SbO2 (P42/mnm) / MS2 (remark: doubtful: it includes the strain energy of another functional's geometry) / energy relative to the C2/c phase 227.9 meV per atom
InGa2AlSb4 (Pmm2, orthorhombic), at 4 GPa / PET-OMat-S (machine-learned potential) / wavenumber of the lowest-lying optical phonon at the Brillouin zone centre (negative if imaginary) 31.49 cm-1
MgGeN2 (R-3m, rhombohedral), (0001) plane strained biaxially by +2%, remaining dimensions unchanged / vdW-DF-C09 / calculated minimum vertical band gap 2.083 eV [measured: MgGeN2 (Pna21): band gap = 4.28 eV (film, optical transmittance)]
CdCu2O3 (I-4m2, tetragonal) / MACE-MPA-0 (machine-learned potential) (remark: doubtful: it relaxed to a cell whose proportions differ from the given one's by over 8%) / elastic stiffness coefficient c44 30.97 GPa
Cu2PdSn (P2_1/m, monoclinic), +1% (001) biaxial strain / TPSS / calculated bandgap 0.00 eV
Ru2Co2Cu3Al7 (P4mm, tetragonal) / DFT-PBE / a-axis length 2.968 Å / c 20.61 Å / volumetric mass density 6.401 g/cm^3 / mean NN distance 2.540 Å / shortest bond length from Ru to its first coordination sphere 2.520 Å / longest Ru–neighbour distance in the first coordination sphere 2.968 Å
Hf4Ti2SiGeO16 (P-4m2, tetragonal) / DFT (r2SCAN) / heat of formation -3.36 eV/atom
CdZn2S2Se (P3m1, trigonal) / mBJ / electron effective mass 0.23 m_e
SnSi4C5 (I-4m2, tetragonal), -0.75% (100) biaxial strain / GFN1-xTB (tight binding) / electron effective mass 0.44 m_e
La2LuAlO6 (P-6m2) / optB88-vdW / electron effective mass 0.44 m_e
TaNb3Bi4 (Pmm2) / LAK / volume per atom 24.1 Å^3/atom
Sc7InN8 (P2/m, monoclinic), -1.5% (001) biaxial strain / DFT-PBE / longest N–neighbour distance in the first coordination sphere 2.323 Å / strain component in the direction normal to (001) 0.670 %
MnFe2 (Fmmm), +0.8% biaxial strain in the (010) plane / DFT-PBE / longest Fe–neighbour distance in the first coordination sphere 2.484 Å / strain component in the direction normal to (010) -0.686 %
In2GaAl3As6 (P3m1, trigonal) / DFT-PBE / volume per atom 25.5 Å^3/atom
ScNbPS2 (R3m, rhombohedral), -1.5% (0001) biaxial strain / optB88-vdW / calculated bandgap 0.00 eV
Mn3Co2O5 (R-3m, rhombohedral) / PBE+U / density of states within about 0.2 eV of the Fermi energy 0.988 states/eV per atom / spin polarization near EF -37.61 % / maximum atom-resolved spin moment 4.536 μB
Nb4TiC2N3 (P-6m2) / MACE-MPA-0 (machine-learned potential) / volume per atom 11.1 Å^3/atom
SrCaSn2O6 (I-42m) / DFT-PBE / volume per atom 13.3 Å^3/atom
SbBN2 (C2/m), -2.4% biaxial strain in the (100) plane / B3LYP / calculated minimum vertical band gap 1.742 eV
tetrataenite (FeNi), +1% (001) biaxial strain / AM05 / density of states within about 0.2 eV of the Fermi energy 0.647 states/eV per atom / mean Fermi speed 4.560 10⁵ m/s / spin polarization near EF -35.57 % / maximum atom-resolved spin moment 2.574 μB / E_strained − E_unstrained 1.952 meV per atom / avg. in-plane stress (+ = tension) 2.348 GPa [measured: unstrained FeNi (alloy, Fm-3m): ordered moment = 2.6 μB (for Fe, neutron diffuse scattering)]
InGa3O6 (Cm) / vdW-DF2 / volume per atom 12.7 Å^3/atom
TiNiSi2 (Pmn2_1, orthorhombic) / DFT-PBE / a-axis length 3.807 Å / b-axis lattice constant 5.524 Å / c 4.987 Å / volumetric mass density 5.154 g/cm^3 / mean NN distance 2.422 Å
MgCoPtO4 (Imma, orthorhombic) / PBE+U / a-axis length 5.989 Å / b-axis lattice constant 6.159 Å / c 8.618 Å
TaMoN2 (P3m1, trigonal) / DFT-PBE / volume per atom 12.7 Å^3/atom